First-principles data

Task: estimate the DFT-HSE06 result for a sheet of GaS.
Answer: electron affinity (EA) 3.14 eV

Task: estimate the DFT (LDA) result for a neutral Cu interstitial (Cu_i) in NbWSe2Te2 [No. 187] (24-atom cell) (remark: doubtful).
Answer: density of electronic states g(E) within roughly 0.4 eV on either side of the Fermi level 0.347 states/eV per atom

Q: What does DFT-PBE give for the (010) surface of marcasite FeTe2 [No. 58] (12.5 Å film) (remark: doubtful)?
A: The work function is 4.73 eV.

Q: What does DFT-PBE give for Pt substituting for Au (Pt_Au) in Zr2Au [No. 139] (1 in 9) (remark: doubtful: the average over energy may be far from the value at the Fermi level itself, and can even change the other way)?
A: The density of electronic states g(E) within roughly 0.4 eV on either side of the Fermi level is 0.680 states/eV per atom.

In the lab, bulk CaCd2P2 (P-3m1) shows a band gap of 1.58 eV (powder, photoluminescence).
Task: estimate the DFT-r2SCAN result for the (11-20) surface of CaCd2P2 [No. 164] (6.4 Å film).
Answer: calculated E_g 0.79 eV

Q: What does DFT-PBE give for the (001) surface of NiS2 [No. 62] (11.1 Å film)?
A: The average nearest-neighbor distance ⟨d_NN⟩ is 2.170 angstrom, the separation of the film's two opposite outermost atomic planes is 10.48 angstrom and the smallest interatomic separation is 2.074 angstrom.

Q: What does DFT-PBEsol give for the (11-20) surface of Mg2LaTaO6 [No. 148] (5.6 Å film)?
A: The electron affinity (EA) is 2.52 eV.

When InSb (F-43m) is measured, the volume is 33.85 Å³/atom (diffraction).
Q: What does DFT-PBEsol give for zinc-blende InSb?
A: The cell volume per atom is 34.7 Å3/atom.